Computed values

PdAgSn4 (P4/mmm) / r2SCAN meta-GGA / lattice constant a 4.684 Å / lattice constant c 6.582 Å / density 7.925 g/cm³ / mean distance to the nearest neighbour 2.839 Å / shortest distance between two atoms 2.827 Å
(100) K2PtH4 surface (P4_2/mnm), 11.1 Å film / r2SCAN meta-GGA / calculated smallest direct gap 3.450 eV
ZrNb3N4 (P-6m2), F_N (next to 6 Nb), 1 in 16 / r2SCAN+SOC / substitution energy 1.54 eV
Y5Ir2Sb (I4/mcm) / vdW-DF-cx / density of states within about 0.4 eV of the Fermi level 0.877 states/eV per atom
MoPd4 (I4/m), Mo_Pd⁰, 30-atom cell, Mo-rich / r2SCAN meta-GGA / formation energy 0.48 eV
FeNi6Ge (P4/mmm), Va_Ge⁰, 32-atom cell, from the pure elements / r2SCAN meta-GGA / formation energy 2.32 eV
Ga2Al4AsSb5 (P3m1), Va_Al⁰ (site 2 of 4), 36-atom cell / r2SCAN meta-GGA (remark: doubtful) / net spin moment of the cell 0.999 μB
(010) Rb2CaSn2Se4 surface (C2/m), 4.2 Å film / DFT (PBEsol) / ionization potential 4.62 eV
Ba3Au8Sn3 (P-1), Al substituting for Sn (5-fold site), 1 in 6 / r2SCAN meta-GGA / density of states within about 0.4 eV of the Fermi level 0.394 states/eV per atom
LuPb2 (I4/mmm) / r2SCAN meta-GGA / volume 28.0 Å³ per atom [measured: volume = 30.03 Å³/atom (diffraction)]
Fe2Al (P-3m1) / DFT-LDA / elastic constant C12 136.1 GPa / elastic constant C13 82.33 GPa / elastic constant C33 373.2 GPa / elastic constant C44 83.70 GPa / largest spin moment on one atom 1.951 μB / magnetocrystalline anisotropy (positive for an easy axis) -0.072 meV/atom
TiRuP (P-62m), (10-10) surface, 10.7 Å film / r2SCAN meta-GGA / mean distance to the nearest neighbour 2.420 Å / distance between the film's outermost nuclei 9.334 Å / shortest distance between two atoms 2.344 Å
Ti2TaSb (P42/mmc) / r2SCAN+SOC / density of states within about 0.4 eV of the Fermi level 1.200 states/eV per atom
Ba2GeP2 (P2_1/c), Al_Ge, 1 in 8 / r2SCAN meta-GGA / calculated gap between filled and empty levels 0.286 eV
Zr8N3O2 (C2/m) / WC (remark: doubtful: it includes the strain energy of another functional's geometry) / formation energy -1.91 eV per atom
(110) Ti4Nb3 surface (I4/mmm), 11.5 Å film / r2SCAN meta-GGA / work function 4.52 eV
(100) WFeIr2 surface (I4/mmm), 3.8 Å film / r2SCAN meta-GGA (remark: doubtful: it includes the strain energy of another functional's geometry) / surface energy 3.19 J/m²
FrLi2As, (010)-oriented film, about 14 Å thick (on the ordered crystal's own axes) / HSEsol / electron affinity 1.88 eV
LaInO (P4/nmm), (100) surface, 4.0 Å film / SevenNet-0 (machine-learned potential) / surface energy 0.63 J/m²
Ti4C2PSe (P-6m2) / HSE06 hybrid DFT / calculated band gap 0.00 eV
Tl2TeCl2Br4 (C2/m) / PET-MAD-S 1.6 (machine-learned potential) / volume 32.2 Å³ per atom
(001) Au5Ag2 surface (C2/c), 3.7 Å film / r2SCAN meta-GGA / mean distance to the nearest neighbour 2.753 Å / distance between the film's outermost nuclei 2.595 Å / shortest distance between two atoms 2.744 Å
(10-10) Ca2MgS3 surface (P-3m1), 10.1 Å film / PBEsol+D3(BJ) / electron affinity 3.40 eV
Cu2WO4 (P-1), Ca substituting for Cu (site 1 of 5), 1 in 8 / DFT (PBEsol) (remark: doubtful: the result may have an error that comes from the set-up or the analysis) / largest spin moment on one atom 0.175 μB
Ra4TeSH4 (Cmmm) / DFT (PBEsol) / volume 26.2 Å³ per atom
(11-20) CsEuS2 surface (R-3m), 4.1 Å film / SCAN+rVV10 / electron affinity 4.43 eV
Sc3PtGa2Al3 (P-62m), Al_i⁰, 27-atom cell / HSE06 hybrid DFT / density of states within about 0.4 eV of the Fermi level 0.279 states/eV per atom
CuBC4N4 (P-43m), Te_Cu, 1 in 4 / HSE06 hybrid DFT / substitution energy 3.42 eV
(110) RuFe2Al3 surface (P4/mmm), 6.2 Å film / HISS (remark: doubtful: the cells may be in different spin or electronic states, so their differences needn't come from the stated change) / work function 4.73 eV
Sr3ZrAl2O9 (P-3m1) / DFT (PBEsol) / density of states within about 0.4 eV of the Fermi level 0.561 states/eV per atom
Na4RuH6 (R-3c), Rh_Ru, 1 in 4 / r2SCAN meta-GGA (remark: doubtful) / net spin moment of the cell 0.407 μB / largest spin moment on one atom 0.102 μB
YClBr2 (C2/m) / optB88-vdW / formation energy -2.57 eV per atom